First-principles data

Crystal	Symmetry	Case	Theory	Result	lab value
ordered Cd0.6Zn0.4Te	No. 119	-	HSE06 hybrid DFT	theoretical minimum vertical band gap 1.704 eV	Cd0.6Zn0.4Te (alloy, F-43m): band gap = 1.84 eV (film, 4.5 K, exciton photoluminescence plus binding energy)
SrAuSb	No. 187	+1.6% strain along [11-20], no Poisson relaxation	PBEsol+D3(BJ)	average DOS within approximately ±0.2 eV of the Fermi level 0.175 states/eV per atom	-
Zr6Ga2Al	P-62m	-	PET-OMAD-S (machine-learned potential)	ΔE_f -0.39 eV per atom	-
ScPtSn	No. 216	-	HSE06 hybrid DFT	average DOS within approximately ±0.2 eV of the Fermi level 0.691 states/eV per atom; Fermi velocity averaged over the Fermi surface 4.690 10⁵ m/s	-
Sn4PbS2Se3	No. 44	P = 1 GPa	PET-OMat-S (machine-learned potential)	lowest q = 0 optical phonon frequency ν_opt (minus sign if imaginary) -71.31 1/cm	-
Be2Ge2P3Bi	No. 5	-	r2SCAN+rVV10+SOC	V/N 19.5 Å³/atom	-
In3BP3Sb	No. 156	lattice fixed to that of Ga3BP3Sb	r2SCAN meta-GGA	average DOS within approximately ±0.2 eV of the Fermi level 0.201 states/eV per atom	-
TaV2C2	R-3m	-	AM05	theoretical bandgap energy 0.00 eV	-